DFT (r2SCAN) run on ordered Ge0.75Si0.25 (R3m) (remark: without LO-TO splitting) finished: maximum zone-center phonon frequency (no LO-TO splitting) = 403 cm⁻¹
GFN1-xTB (tight binding) run on CuPt-ordered In2PAs (R3m), -1% biaxial strain in the (0001) plane (remark: without LO-TO splitting) finished: maximum zone-center phonon frequency (no LO-TO splitting) = 334 cm⁻¹
MACE-MPA-0 (machine-learned potential) run on Al2GaP2As (Imm2) (remark: without LO-TO splitting) finished: maximum zone-center phonon frequency (no LO-TO splitting) = 415 cm⁻¹
MACE-MPA-0 (machine-learned potential) run on ScInSe3 (P63/mmc) (remark: without LO-TO splitting) finished: maximum zone-center phonon frequency (no LO-TO splitting) = 287 cm⁻¹
DFT-PBEsol run on TiC (titanium monocarbide) (Fm-3m), lattice parameters set to VC values (remark: without LO-TO splitting) finished: maximum zone-center phonon frequency (no LO-TO splitting) = 660 cm⁻¹
PW91 run on AuHO2, freestanding sheet (remark: doubtful; without LO-TO splitting) finished: maximum zone-center phonon frequency (no LO-TO splitting) = 1444 cm⁻¹
SevenNet-l3i5+D3(BJ) (machine-learned potential) run on Cd3Mg3S4Se2 (Cm) (remark: without LO-TO splitting) finished: maximum zone-center phonon frequency (no LO-TO splitting) = 275 cm⁻¹
DFT-PBEsol run on β-Mg3As2 (P-3m1) (remark: without LO-TO splitting) finished: maximum zone-center phonon frequency (no LO-TO splitting) = 285 cm⁻¹
DFT (LDA) run on beta-RuNb (remark: without LO-TO splitting) finished: maximum zone-center phonon frequency (no LO-TO splitting) = 131 cm⁻¹
DFT-PBEsol run on Zn2MgSSe2 (P3m1) (remark: without LO-TO splitting) finished: maximum zone-center phonon frequency (no LO-TO splitting) = 344 cm⁻¹
PET-MAD-S 1.6+D3(BJ) (machine-learned potential) run on ordered Sn0.5Ge0.5F4 (C2/m) (remark: without LO-TO splitting) finished: maximum zone-center phonon frequency (no LO-TO splitting) = 802 cm⁻¹
GFN1-xTB (tight binding) run on MoWS2Se2, freestanding sheet (remark: without LO-TO splitting) finished: maximum zone-center phonon frequency (no LO-TO splitting) = 404 cm⁻¹
DFT-PBE run on InBiPBr, sheet, +1% biaxial strain in its plane (remark: without LO-TO splitting) finished: maximum zone-center phonon frequency (no LO-TO splitting) = 247 cm⁻¹
SevenNet-l3i5 (machine-learned potential) run on AlTiP2 (P-4m2) (remark: without LO-TO splitting) finished: maximum zone-center phonon frequency (no LO-TO splitting) = 377 cm⁻¹
DFT (r2SCAN) run on L12 AgCu3 (Pm-3m), (001) in-plane biaxial strain of +1% (remark: without LO-TO splitting) finished: maximum zone-center phonon frequency (no LO-TO splitting) = 226 cm⁻¹
PET-OMat-S (machine-learned potential) run on Al2Cu3Ru3 (R-3m) (remark: without LO-TO splitting) finished: maximum zone-center phonon frequency (no LO-TO splitting) = 298 cm⁻¹
DFT-PBEsol run on AlInPAs (R3m), (0001) in-plane biaxial strain of +2% (remark: without LO-TO splitting) finished: maximum zone-center phonon frequency (no LO-TO splitting) = 354 cm⁻¹
PET-MAD-S 1.6 (machine-learned potential) run on Au3Se2 (P-421m) (remark: without LO-TO splitting) finished: maximum zone-center phonon frequency (no LO-TO splitting) = 191 cm⁻¹
DFT (r2SCAN) run on Cu3PS4 (Pmn21) (remark: without LO-TO splitting) finished: maximum zone-center phonon frequency (no LO-TO splitting) = 497 cm⁻¹ [experiment: highest zone-centre phonon = 539 cm⁻¹ (298 K, A' mode, IR and Raman)]
SevenNet-0+D3(BJ) (machine-learned potential) run on InGaSSe (P-6m2), -3% uniaxial strain along [0001], other dimensions held (remark: without LO-TO splitting) finished: maximum zone-center phonon frequency (no LO-TO splitting) = 281 cm⁻¹
SevenNet-l3i5 (machine-learned potential) run on Hf2ZrPb3O9 (P4/mmm) (remark: without LO-TO splitting) finished: maximum zone-center phonon frequency (no LO-TO splitting) = 717 cm⁻¹
LAK run on ZrSiO4 (zirconium orthosilicate) (F-43m) (remark: without LO-TO splitting) finished: maximum zone-center phonon frequency (no LO-TO splitting) = 1074 cm⁻¹ [experiment: ZrSiO4 (zircon, tetragonal, I41/amd): highest zone-centre phonon = 1008 cm⁻¹ (Raman spectroscopy)]
PBE+D3(BJ) run on 1T-hafnium diselenide (P-3m1), (0001) in-plane biaxial strain of +1.5% (remark: without LO-TO splitting) finished: maximum zone-center phonon frequency (no LO-TO splitting) = 211 cm⁻¹
MACE-MPA-0 (machine-learned potential) run on ordered Sn0.5Ge0.5O2 (Cmmm) (remark: without LO-TO splitting) finished: maximum zone-center phonon frequency (no LO-TO splitting) = 733 cm⁻¹